Q: What does r²SCAN give for tetragonal SrC2 in I4/mmm (+1% biaxial strain in the (100) plane)?
A: The E_strained − E_unstrained is 1.538 meV per atom and the average in-plane normal stress (+ tensile, − compressive) is 1.336 GPa.

Task: estimate the rVV10 result for HfGe3S2Se6 in Pm, no. 6.
Answer: frequency of the lowest Γ-point optical mode (negative values denote imaginary frequencies) 18.35 cm-1

Task: estimate the r2SCAN+D3(BJ) result for CuCl3 in C2/m (-3.6% uniaxial strain along [001]).
Answer: lattice parameter a 5.961 angstrom, lattice parameter b 10.33 angstrom, c lattice constant 5.762 angstrom, density 3.325 g/cm^3, average distance from each atom to its closest neighbor 2.324 angstrom and distance from copper to the closest atom in its first coordination shell 2.321 angstrom

Task: estimate the HSE06 result for PdVSb in F-43m, no. 216 (P = 2.5 GPa).
Answer: cell volume per atom 19.4 Å^3/atom

Task: estimate the PBEsol result for Al5N2P2As in R3m, no. 160 (remark: without LO-TO splitting).
Answer: highest optical phonon frequency at Γ 698 cm-1

Q: What does PBEsol give for Al2Mn7 in P-3m1, no. 164 (remark: doubtful)?
A: The density is 7.264 g/cm^3, the average distance from each atom to its closest neighbor is 2.356 angstrom, the lattice parameter a is 3.974 angstrom, the c lattice constant is 7.330 angstrom and the Mn-site bond distance averaged over the first neighbor shell is 2.495 angstrom.

Q: What does r²SCAN give for wurtzite InSb (+0.75% strain applied along the [0001] axis)?
A: The lattice parameter a is 4.617 angstrom, the c lattice constant is 7.667 angstrom, the density is 5.551 g/cm^3, the average distance from each atom to its closest neighbor is 2.839 angstrom, the distance from antimony to the closest atom in its first coordination shell is 2.839 angstrom and the first-shell Sb bond distance (max.) is 2.857 angstrom.
In experiments on InSb (P63mc), a = 4.571, c = 7.522 Å (nanostructure, X-ray diffraction). In experiments on unstrained InSb (F-43m), the density is 5.789 g/cm³ (single crystal, 293 K).

Task: estimate the PBEsol+DMFT result for NiAu2In in P4/mmm.
Answer: largest paramagnetic-state d-shell local moment at long times 0.135 μB, largest equal-time local magnetic moment of any d shell 0.976 μB and ratio of the quasiparticle effective mass to the band mass 1.479

Q: What does PBEsol give for ordered Sc0.5In0.25Al0.25N in C2/m, no. 12 (-1.6% strain applied along the [100] axis)?
A: The E_strained − E_unstrained is 3.267 meV per atom and the uniaxial normal stress (compression negative) is -5.849 GPa.

Task: estimate the HSE06 result for Rb4NaH5 in R-3m.
Answer: elastic stiffness coefficient c13 7.01 GPa, elastic stiffness coefficient c33 26.95 GPa, elastic stiffness coefficient c44 10.35 GPa, VRH Poisson's ratio 0.293, longitudinal acoustic velocity (polycrystalline average) 2.917 km/s and polycrystalline transverse sound velocity 1.577 km/s

Q: What does HSE06 give for α-Al4SiC4?
A: The cell volume per atom is 11.2 Å^3/atom.
In experiments on it, the volume is 11.20 Å³/atom (298 K, diffraction).

Q: What does PBEsol give for Au2ThRb2S4 in C2/m, no. 12?
A: The G_Hill is 13.58 GPa, the isotropic Young's modulus in the Voigt–Reuss–Hill (VRH) scheme is 36.09 GPa, the VRH Poisson's ratio is 0.329, the longitudinal acoustic velocity (polycrystalline average) is 2.808 km/s, the polycrystalline transverse sound velocity is 1.417 km/s and the elastic Debye temperature θD is 161.2 K.